DFT results

Pt8Cu (I4/mmm) by SOGGA → ΔEf -0.04 eV per atom
tetragonal Cu1 F1 Se1 Sr1 (No. 129), lattice fixed to that of SrCuSF by LDA → theoretical Eg^dir 1.594 eV [measured: Cu1 F1 Se1 Sr1 (P4/nmm): optical gap 2.8 eV (at an unstated temperature, by optical transmission, on a film)]